Simulation summary

1. SrK₆F₈ (R3̄): DFT-HSE06 calculated bandgap energy 7.5 eV
2. AlN (F-43m), at 6 GPa: DFT-PBEsol calculated bandgap energy 3.2 eV; vs measured: AlN (zincblende, F-43m) at ambient pressure: band gap 5.34 eV
3. RuCu₃Al₆ (P3m1), +2.4% shear strain between [1-100] and [0001]: DFT-HSE06 calculated bandgap energy 0.0 eV
4. zircon-type HfSiO₄: HSE06@PBE calculated bandgap energy 7.4 eV; vs measured: HfSiO4 (amorphous): band gap 6.0 eV
5. UFeAl (P6̄2m): DFT-r2SCAN (remark: doubtful) calculated bandgap energy 0.0 eV
6. Mn₃Si (Pm3̄n), at 2 GPa: HISS calculated bandgap energy 0.0 eV; vs measured: Mn3Si (Fm-3m) at ambient pressure: band gap 0 eV (a metal, no gap)
7. Mn₃Ge (Pm3̄m), +1.5% uniaxial strain along [001]: DFT-r2SCAN calculated bandgap energy 0.0 eV; vs measured: unstrained Mn3Ge (phase not stated): band gap 0 eV (a metal, no gap)
8. Sc₄RhCo₂Cd (R3̄m): DFT-HSE06 calculated bandgap energy 0.0 eV
9. MoP (P6₃/mmc): DFT-r2SCAN calculated bandgap energy 0.0 eV; vs measured: MoP (P-6m2): band gap 0 eV (a metal, no gap)
10. Mg₃BN₃ (P4/mmm): DFT-HSE06 calculated bandgap energy 1.3 eV
11. Cd2Hg4S3Se3 (P3m1): DFT-HSE06 calculated bandgap energy 0.4 eV
12. TiReSe₂Te₂ (C2/m): rev-vdW-DF2 calculated bandgap energy 0.0 eV